Computed values

HSE06+D3(BJ) gives Al2 Ga1 Te3 [C2/m] a volume per atom of 29.1 Å³/atom. r2SCAN meta-GGA gives As1 Ga2 In2 Sb3 [P3m1] (-1.5% isotropic strain within the (0001) plane) a volume per atom of 29.8 Å³/atom. DFT-LDA predicts that Ir1 Sr2 [Fm-3m] has a volume per atom of 29.1 Å³/atom. DFT-LDA predicts that RbNaS [P4/nmm] (+0.5% uniaxial strain along [001]) has a volume per atom of 25.9 Å³/atom. In experiments on unstrained RbNaS (P4/nmm), the volume is 27.78 Å³/atom (diffraction).